Crystal  Space group  System  Method  Remark  Result  experiment
(001)-oriented bcc Fe surface  -  12.7 Å film  PET-OMat-S (machine-learned potential)  -  surface energy 2.67 J/m²  Fe (Im-3m): mean surface energy 2.1 J/m² (generally measured just below the melting point)
monoclinic ZnWO4  -  chlorine replacing oxygen (ClO) (2-fold site), 1 in 16  r2SCAN+rVV10  doubtful: it includes the strain energy of another functional's geometry  substitution energy 3.39 eV  -
L10 NiFe  #123  -  PBEsol  -  lattice constant a 2.467 Å; lattice constant c 3.535 Å  a = 2.533, c = 3.582 Å (tetrataenite, tetraauricupride type, primitive tetragonal cell, Z=1)
TiCrSe2  P-3m1  (11-20) surface, 5.4 Å film  LDA  -  net moment 1.03 μB per atom  -
C49 TiSi2  Cmcm  (001) surface, 3.6 Å film  LDA  doubtful  density of states within about 0.2 eV of the Fermi level 0.729 states/eV per atom  -
HfSn3O8  #65  neutral hafnium antisite on the tin site (HfSn) (site 2 of 2), 24-atom cell, from the pure elements  PBE  -  defect formation energy -5.81 eV  -
zircon LuVO4  -  neutral missing vanadium atom (Va_V), 36-atom cell, from the pure elements  PBE  -  defect formation energy 16.38 eV  -
α-WB  #141  -  LDA  -  energy of formation -0.43 eV per atom  formation enthalpy -63 kJ/mol (α, tetragonal Bg α-MoB-type, 298 K)
Ta3Nb3PN5  #5  -  PBE  -  energy of formation -0.95 eV per atom  -
InGa3Al2N6  #156  -  MACE-MPA-0 (machine-learned potential)  -  energy of formation -0.71 eV per atom  -
InGaSe2  #160  -  HSE06@PBE  -  computed widest gap near the Fermi level 1.105 eV; computed gap between filled and empty levels 1.105 eV  -
HfW  Pm-3m  (110) surface, 11.6 Å film  PBEsol  -  mean distance to the nearest neighbour 2.767 Å; distance between the film's outermost nuclei 9.399 Å; shortest distance between two atoms 2.720 Å  -
(010)-oriented TaNb2N3 surface  #8  5.9 Å film  r2SCAN  -  work function 4.25 eV  -
BaSrF4  R-3m  (11-20) surface, 6.5 Å film  PET-MAD-S 1.6 (machine-learned potential)  -  surface energy 0.57 J/m²  -
(100)-oriented CoNi2Si6 surface  #71  3.8 Å film  r2SCAN  doubtful  density of states within about 0.2 eV of the Fermi level 0.273 states/eV per atom  -
GaP  -  -  PBE  -  computed band gap 1.58 eV  band gap 2.26 eV (300 K)
HfCoSi  #44  under -0.75% of biaxial strain in the (110) plane (on the ordered crystal's own axes)  PBEsol  doubtful  density of states within about 0.4 eV of the Fermi level 1.084 states/eV per atom; spin polarisation near the Fermi level -19.54 %  -
Al4SiO8  #12  -  LDA  doubtful: it includes the strain energy of another functional's geometry  energy of formation -3.35 eV per atom  -
PdCuSiGe3  #160  -  PBE  -  volume 17.5 Å³ per atom  -
LaSO  Cmce  N substituting for S, 25% N  HSE06  doubtful  computed widest gap near the Fermi level 0.937 eV; net spin moment of the cell 0.999 μB  undoped LaSO (Cmce): band gap 2.56 eV (powder, diffuse reflectance)
(010)-oriented Co4SiGe3 surface  #8  5.5 Å film  PBEsol  -  density of states within about 0.2 eV of the Fermi level 0.963 states/eV per atom  -
marcasite-type CuSe2  -  -  PBE  doubtful: it includes the strain energy of another functional's geometry  energy of formation -0.02 eV per atom  formation enthalpy -39.31 kJ/mol, or -0.1358 eV/atom (powder, 298.15 K, EMF)
Sc2O3  C2/m  (100) surface, 16.9 Å film  PBEsol  -  electron affinity 2.79 eV  -
Co2NiSi6  #164  neutral missing cobalt atom (VCo), 36-atom cell, from the pure elements  SevenNet-l3i5 (machine-learned potential)  -  defect formation energy 1.90 eV  -